DFT results

AgIn2AsS2 (space group I-4m2, No. 119) | r2SCAN meta-GGA | lattice constant a: 4.172 Å | lattice constant c: 17.85 Å | density: 5.096 g/cm³ | mean distance to the nearest neighbour: 2.542 Å
YAu2Zn5 (space group Immm, No. 71), ε_biax = -1.5% in the (001) plane | r2SCAN meta-GGA | lattice constant a: 3.667 Å | lattice constant b: 7.361 Å | lattice constant c: 10.30 Å | density: 9.676 g/cm³ | mean distance to the nearest neighbour: 2.633 Å | shortest distance from Au to its first shell of neighbours: 2.553 Å
MoCo4Al5 (space group P4/mmm, No. 123), ε_biax = +2.4% in the (001) plane | r2SCAN meta-GGA | lattice constant a: 2.887 Å | lattice constant c: 14.81 Å | density: 6.276 g/cm³ | mean distance to the nearest neighbour: 2.492 Å | shortest distance from Co to its first shell of neighbours: 2.449 Å | longest distance from Co to its first shell of neighbours: 2.477 Å
InAl2As3 (space group Imm2), +2% uniaxial strain along [001] | DFT (PBEsol) | lattice constant a: 4.081 Å | lattice constant b: 12.24 Å | lattice constant c: 5.928 Å | density: 4.415 g/cm³ | mean distance to the nearest neighbour: 2.487 Å | shortest distance from As to its first shell of neighbours: 2.458 Å
SrSn3Ti4O12 (space group Amm2, No. 38), at 12 gigapascals | r2SCAN meta-GGA | lattice constant a: 7.661 Å | lattice constant b: 7.626 Å | lattice constant c: 7.939 Å | density: 5.923 g/cm³ | mean distance to the nearest neighbour: 1.960 Å | shortest distance from Sn to its first shell of neighbours: 2.261 Å
Pd3Si4 (space group C2/m), +2% biaxial strain in the (001) plane | r2SCAN meta-GGA | lattice constant a: 12.19 Å | lattice constant b: 3.744 Å | lattice constant c: 4.953 Å | density: 6.371 g/cm³ | mean distance to the nearest neighbour: 2.436 Å | shortest distance from Si to its first shell of neighbours: 2.348 Å
Co3Al2 (space group R-3m, No. 166), uniaxially strained by +1.6% along [0001] | r2SCAN meta-GGA | lattice constant a: 4.933 Å | lattice constant c: 18.46 Å | density: 5.908 g/cm³ | mean distance to the nearest neighbour: 2.468 Å | shortest distance from Al to its first shell of neighbours: 2.472 Å | longest distance from Al to its first shell of neighbours: 2.617 Å
Sc2FeGa4Sn2 (space group I4/mmm, No. 139), ε_biax = +1.5% in the (001) plane | r2SCAN meta-GGA | lattice constant a: 4.285 Å | lattice constant c: 18.89 Å | density: 6.341 g/cm³ | mean distance to the nearest neighbour: 2.662 Å | shortest distance from Ga to its first shell of neighbours: 2.477 Å | longest distance from Ga to its first shell of neighbours: 3.037 Å
Hf4SnS9Se (space group P3m1, No. 156), at 2 gigapascals | HSE06+D3 | lattice constant a: 3.604 Å | lattice constant c: 28.82 Å | density: 6.149 g/cm³ | mean distance to the nearest neighbour: 2.533 Å | shortest distance from Se to its first shell of neighbours: 2.637 Å | longest distance from Se to its first shell of neighbours: 2.637 Å
Ca2CdPBi (space group Cmc21, No. 36) | DFT (PBEsol) | lattice constant a: 4.378 Å | lattice constant b: 17.34 Å | lattice constant c: 6.896 Å | density: 5.488 g/cm³ | mean distance to the nearest neighbour: 2.843 Å
Re5Fe (space group Cmmm) | r2SCAN meta-GGA (remark: doubtful: two programs disagree under PBEsol) | lattice constant a: 3.862 Å | lattice constant b: 11.43 Å
ScSiTe3 (space group P-31m, No. 162) | HSE06+D3 | lattice constant a: 6.992 Å | lattice constant c: 7.299 Å | density: 4.899 g/cm³ | mean distance to the nearest neighbour: 2.551 Å
NaSbV4O12 (space group P-1), +1% biaxial strain in the (001) plane | DFT (PBEsol) | lattice constant a: 5.433 Å | lattice constant b: 7.230 Å | lattice constant c: 7.191 Å | density: 3.460 g/cm³ | mean distance to the nearest neighbour: 1.773 Å | shortest distance from Sb to its first shell of neighbours: 2.210 Å
DyPd2Pb (space group Fm-3m) | DFT (PBEsol) | lattice constant a: 6.782 Å | density: 12.40 g/cm³ | mean distance to the nearest neighbour: 2.937 Å; vs lab value: a = 6.76 Å (powder X-ray diffraction)
Al2Se3 (space group Pna21, No. 33), at 3 gigapascals | r2SCAN meta-GGA | lattice constant a: 6.398 Å | lattice constant b: 11.03 Å | lattice constant c: 11.79 Å | density: 4.643 g/cm³ | mean distance to the nearest neighbour: 2.399 Å | shortest distance from Se to its first shell of neighbours: 2.332 Å; vs lab value: Al2Se3 (defect wurtzite, P63mc) at ambient pressure: density 3.91 g/cm³
SnGe4Si7 (space group Cm, No. 8), ε_biax = -1% in the (010) plane | DFT (PBEsol) | lattice constant a: 14.53 Å | lattice constant b: 3.961 Å | lattice constant c: 9.353 Å | density: 3.889 g/cm³ | mean distance to the nearest neighbour: 2.382 Å | shortest distance from Si to its first shell of neighbours: 2.322 Å
Hf3TiFe8 (space group R3m, No. 160), ε_biax = +0.75% in the (10-10) plane | DFT (PBEsol) (remark: doubtful) | lattice constant a: 4.815 Å | lattice constant c: 23.83 Å | density: 10.65 g/cm³ | mean distance to the nearest neighbour: 2.541 Å | shortest distance from Hf to its first shell of neighbours: 2.790 Å | longest distance from Hf to its first shell of neighbours: 3.008 Å
K2RuF6 (space group P-3m1) | r2SCAN meta-GGA | lattice constant a: 5.731 Å | lattice constant c: 4.584 Å | density: 3.736 g/cm³ | mean distance to the nearest neighbour: 2.119 Å
Y5PAs4 (space group Immm), +0.8% biaxial strain in the (001) plane | r2SCAN meta-GGA | lattice constant a: 4.130 Å | lattice constant b: 5.844 Å | lattice constant c: 20.40 Å | density: 5.230 g/cm³ | mean distance to the nearest neighbour: 2.894 Å | shortest distance from P to its first shell of neighbours: 2.866 Å
TaMo8 (space group I4/mmm), at 3 GPa | r2SCAN meta-GGA | lattice constant a: 9.471 Å | lattice constant c: 3.159 Å | density: 11.12 g/cm³ | mean distance to the nearest neighbour: 2.711 Å | shortest distance from Mo to its first shell of neighbours: 2.685 Å | longest distance from Mo to its first shell of neighbours: 2.760 Å
CeFeGe2 (space group Cmcm, No. 63) | r2SCAN meta-GGA | lattice constant a: 4.154 Å | lattice constant b: 16.82 Å | lattice constant c: 4.159 Å | density: 7.798 g/cm³ | mean distance to the nearest neighbour: 2.512 Å
MgZnSSe (space group R3m, No. 160), ε_biax = +2% in the (10-10) plane | DFT (PBEsol) | lattice constant a: 3.962 Å | lattice constant c: 19.93 Å | density: 3.623 g/cm³ | mean distance to the nearest neighbour: 2.397 Å | shortest distance from S to its first shell of neighbours: 2.343 Å | longest distance from S to its first shell of neighbours: 2.454 Å
BaPd2Ga (space group Pmmn, No. 59) | r2SCAN meta-GGA | lattice constant a: 4.366 Å | lattice constant b: 7.035 Å | lattice constant c: 6.164 Å | density: 7.367 g/cm³ | mean distance to the nearest neighbour: 2.752 Å
BaLa2O2 (space group I4/mmm, No. 139), ε_biax = +3% in the (110) plane | r2SCAN meta-GGA | lattice constant a: 4.229 Å | lattice constant c: 20.43 Å | density: 4.069 g/cm³ | mean distance to the nearest neighbour: 2.764 Å | shortest distance from Ba to its first shell of neighbours: 4.229 Å | longest distance from Ba to its first shell of neighbours: 4.229 Å